DFT results

crystal, symmetry, case, theory, remark, result, expt.
SrPt3Al2, "P6/mmm, no. 191", -, r2SCAN with the RPA's correction, -, RPA-corrected average energy of a set of vacancies 1.61 eV, -
ordered Hg0.25Cd0.75O, "Pmn2_1, no. 31", -, r²SCAN, -, net magnetization 0.00 μB/atom, -
La4As3, I-43d, -, r2SCAN+rVV10, -, rigidity modulus 34 GPa; Young's modulus E 88 GPa, -
Gd3Co4Ge4, I-43m, -, r²SCAN, -, cell volume per atom 17.4 Å³ per atom, -
InVO4 (011) surface, "Cmcm, no. 63", -, r²SCAN, -, VBM depth below vacuum 7.91 eV, -
CdIn4As4Se, R3m, -, r2SCAN+rVV10, -, ΔHf -0.42 eV/atom, -
Sr2Ni12As7, P-6, (10-10) surface, RPBE, -, RPBE ΔE_ads(*H) -0.33 eV; energy of adsorption of CH3 (GGA-RPBE) 0.81 eV; RPBE adsorption energy of H relative to that of CH3 -1.14 eV, -
Hf2(CN2)N2, "P-3m1, no. 164", -, r²SCAN, -, density ρ 8.21 g/cm³; signed distance to the hull of all other phases (positive above) -41 meV/atom; cohesion energy 6.94 eV/atom, -
Sr(NO3)2, "Pa-3, no. 205", -, a fit to the RPA's screening (on r2SCAN's bands), -, screening parameter 1.41 Å⁻¹, -
Na5H7Se4O18, "P-1, no. 2", -, r²SCAN, -, cell volume per atom 11.8 Å³ per atom, volume = 11.94 Å³/atom (diffraction)
Mg2VRh5B2, P4/mbm, (100) surface, r2SCAN+rVV10, -, E_surf 2.45 J/m², -
La2SbH3 (111) surface, "C2/m, no. 12", -, r²SCAN, -, E_surf 0.65 J/m², -
Li2BaSnTe4, "I-42m, no. 121", -, HSE06+D3, -, net magnetization 0.00 μB/atom, -
NaAuGa3, "I4mm, no. 107", -, r2SCAN+rVV10, -, rigidity modulus 17 GPa; Young's modulus E 46 GPa, -
HfRh3B, Pm-3m, -, r²SCAN, -, compression modulus 243 GPa, -
CaAl2P2, "R-3m, no. 166", -, HSE, -, ΔHf -0.85 eV/atom, -
CO, "Pnma, no. 62", -, r2SCAN+rVV10, -, compression modulus 4 GPa, "CO (P63/mmc): bulk modulus = 1.338 GPa (single crystal, 67.6 K, adiabatic)"
Sr2AlSbO6, "Fm-3m, no. 225", -, HSE, -, net magnetization 0.00 μB/atom, -
MgAl10O16 (001) surface, "Cm, no. 8", -, r²SCAN, may be polar, E_surf 1.46 J/m², -
Ga5As3Se3, "Pmm2, no. 25", -, r²SCAN, -, density ρ 5.08 g/cm³; signed distance to the hull of all other phases (positive above) 6 meV/atom; cohesion energy 3.32 eV/atom, -
RbLiSe, "P4/nmm, no. 129", -, r²SCAN, -, cell volume per atom 26.6 Å³ per atom, -
Ti4GaN2, Cmcm, interstitial Co, r²SCAN, -, Co–host binding energy for a single guest atom -2.90 eV; V(host + one Co atom) − V(host) 13.0 Å³; change in total magnetic moment of the cell on adding one Co atom 0.00 Bohr magnetons, -
ordered Na0.5Li0.5Bi (110) surface, "P4/mmm, no. 123", -, r²SCAN, perhaps lowered by a distortion, E_surf 0.35 J/m², -
FeTh5Se4, "C2/m, no. 12", spin-unpolarized, r²SCAN, -, cell volume per atom 26.3 Å³ per atom, -